Computed values

Measurements on PdGe (Pnma) find a volume of 15.75 Å³/atom (diffraction). When MnP-type PdGe is calculated with PBE, the volume is 16.6 Å³/atom.
We ran PBE+D3(BJ) on monoclinic HfZrS₂TeSe in Pm (-3.6% (001) biaxial strain, out-of-plane dimension fixed) and found that its average nearest-neighbor distance ⟨d_NN⟩ is 2.589 Å, its shortest S–neighbor distance in the first coordination shell is 2.489 Å and its longest S–X distance (X = first-shell neighbor) is 2.547 Å.